First-principles data

| formula | space group | theory | result | expt. |
|---|---|---|---|---|
| monoclinic KSb5S8 | Pc, monoclinic | SCAN | unit cell dimension a 8.332 Å; cell parameter along the b axis 19.592 Å; unit cell dimension c 12.211 Å; lattice parameter β 131.82 ° | - |
| skutterudite IrSb3 | - | HSE06+D3 | unit cell dimension a 9.154 Å | a = 9.25 Å (skutterudite) |
| orthorhombic KV2O4(IO3)3 | Ima2, orthorhombic | PBE+U | unit cell dimension a 13.906 Å; cell parameter along the b axis 10.616 Å; unit cell dimension c 8.238 Å | a = 14.136, b = 10.201, c = 8.064 Å (293 K, diffraction, on the paper's own axes) |
| A15 V3Ge | Pm-3n | rVV10 | unit cell dimension a 4.781 Å | a = 4.78 Å (A15) |